WGeSi(100) (space group #65), 4.7 Å film / DFT-r2SCAN / calculated band gap 0.00 eV
Ta3CN2(010) (space group #40), 9.0 Å film / DFT-PBEsol / calculated band gap 0.00 eV
Al3InSb4 (space group P-43m) / DFT-PBEsol / calculated band gap 0.72 eV
ZrNCl (space group R-3m), sheet, 1 layer / DFT (LDA) / calculated band gap 1.90 eV [experiment: bulk ZrNCl (R-3m): band gap = 3.0 eV]
Ba5Ta2Nb2O15 (space group P-3m1) / HSE06@PBE / calculated band gap 5.00 eV
In3P2As (space group #8) / HSEsol / calculated band gap 0.73 eV
HfPtS4 (space group #10), sheet, 3 layers / HSE06@PBE / calculated band gap 1.50 eV
In6SbAs4P (space group Cm) / BLYP+D3(BJ) / calculated band gap 0.00 eV
SnPb5S4Se2 (space group #65) / DFT-PBEsol / calculated band gap 0.00 eV
trimagnesium diphosphide (Mg3P2) (space group #164) / HSEsol / calculated band gap 1.78 eV [experiment: Mg3P2 (Ia-3): band gap = 1.6 eV (approximate value)]
In2SeS (space group #6) / DFT-HSE06 / calculated band gap 1.49 eV
TiWO4(100) (space group #113), 9.6 Å film / DFT-r2SCAN / calculated band gap 0.00 eV
RbLaF4 (space group #166) / HSE06@PBE (remark: doubtful: the result may have an error that comes from the set-up or the analysis) / calculated band gap 10.85 eV
SnSiO4(100) (space group #113), 6.8 Å film / PBEsol+D3(BJ) / calculated band gap 1.79 eV
silver indium ditelluride (AgInTe2) (space group #122), (110) facet, 4.6 Å film / HSE06@PBE / calculated band gap 2.21 eV [experiment: bulk AgInTe2 (I-42d): band gap = 0.99 eV (300 K, indirect, absorption)]
ZnCdAl4O8 (space group #216) / DFT (LDA) / calculated band gap 3.39 eV